DFT results

C₂TaTi (R-3m), cell parameters taken from VTaC₂ / PBEsol / average nearest-neighbor distance: 2.143 Å / mean distance between the titanium site and the 6 closest atoms: 2.134 Å
Ag₂BaSb₄Zr (P4mm) / r²SCAN (remark: doubtful: it includes the strain energy of another functional's geometry) / heat of formation: -0.47 eV per atom
CrMn₂O₄ (C2/c) / r²SCAN / maximum local spin moment: 4.369 Bohr magnetons
gray elemental selenium / LAK / effective mass of electrons: 0.25 m₀
HfWCSi (R3m), -0.8% biaxial strain in the (0001) plane / r²SCAN+rVV10 / electronic DOS in a window of about ±0.2 eV centered on the Fermi energy: 0.307 states/eV per atom / Fermi velocity averaged over the Fermi surface: 3.802 10⁵ m/s
diindium trisulfide (In₂S₃), two-dimensional (2D) nanosheet / r²SCAN+rVV10 / EA: 5.82 eV
GeSi2N4 (Pm), -3.6% biaxial strain in the (100) plane / PBEsol / computed energy gap: 3.97 eV
hexagonal dilithium peroxide / PBEsol (remark: doubtful) / harmonic average of the effective mass of holes over crystal directions: 2.722 m₀
cadmium thioindate (CdIn₂S₄) (Fd-3m) / PBEsol (remark: doubtful) / direction-averaged optical dielectric constant: 7.334 / directionally averaged long-wavelength refractive index: 2.708; vs measured: electronic permittivity = 6.5, refractive index = 2.55
FeTi (Pm-3m), 8 GPa / EAM (force field) / V/N: 13.4 Å³ per atom; vs measured: FeTi (Pm-3m) at ambient pressure: volume = 13.18 Å³/atom (diffraction)
As₂B₅P₃ (R3m), under biaxial strain of +3% in the (0001) plane / r²SCAN / V/N: 13.1 Å³ per atom
face-centered cubic platinum / EAM (force field) / G_H: 62.15 GPa / Hill Young's modulus E_H: 173.6 GPa / elastic constant C11: 341.9 GPa / elastic constant C12: 250.1 GPa / elastic constant C44: 76.12 GPa / VRH Poisson's ratio: 0.397; vs measured: shear modulus = 60.9 GPa (annealed), Young's modulus = 169 GPa (fcc, 293 K, dynamic), C11 = 347 GPa (fcc), C12 = 250.7 GPa (fcc, 298 K), C44 = 76.5 GPa (fcc), Poisson's ratio = 0.38 (fcc, commercial purity)
CoRu (P4/nmm) / PET-OMat-S (machine-learned potential) / elastic constant C44: 182.7 GPa / VRH Poisson's ratio: 0.237 / longitudinal wave velocity of the polycrystalline aggregate: 5.911 km/s / isotropic aggregate V_S: 3.470 km/s / elastic Debye temperature θ_D: 495.0 K
ZrO2 (Pnma) / PBE (remark: doubtful) / harmonic average of the effective mass of holes over crystal directions: 4.392 m₀
NbO₈TiV₂ (Immm) / PBEsol / maximum distance from Ti to its first-shell neighbors: 1.968 Å
O₆SnSr₂Ti (P4/mmm) / PBEsol / heat of formation: -2.79 eV per atom
pyrite-type ruthenium(IV) sulfide (Pa-3), 3 GPa / PET-OMAD-S+D3(BJ) (machine-learned potential) (remark: without LO-TO splitting) / ω_max(Γ): 448 cm⁻¹
AgBiEu (P6₃/mmc), under biaxial strain of +3% in the (0001) plane / LDA / maximum local spin moment: 6.729 Bohr magnetons
In4PSb3 (P3m1) / PET-OMat-S (machine-learned potential) / elastic constant C44: 15.96 GPa
ordered Mg₀.₅Cd₀.₅SnO₃ (R3) / PBE / heat of formation: -1.75 eV per atom
InNbS4 (P-6m2) / MS2 / computed energy gap: 0.00 eV
ordered Ga₀.₅In₀.₅N (P-4m2), 1.5 GPa / GFN1-xTB (tight binding) (remark: without LO-TO splitting) / ω_max(Γ): 445 cm⁻¹
ordered Sb₂S₁.₅Se₀.₅Te, two-dimensional (2D) nanosheet, +4% uniaxial strain along the shortest lattice vector, other dimensions fixed / LDA (remark: doubtful) / ionization potential: 5.43 eV
Cd₂S₃Zn (P3m1), cell parameters taken from Cd₂ZnSe₃ / PET-OMAD-S (machine-learned potential) / elastic constant C44: 19.90 GPa / VRH Poisson's ratio: 0.233 / longitudinal wave velocity of the polycrystalline aggregate: 3.925 km/s / isotropic aggregate V_S: 2.315 km/s / elastic Debye temperature θ_D: 257.3 K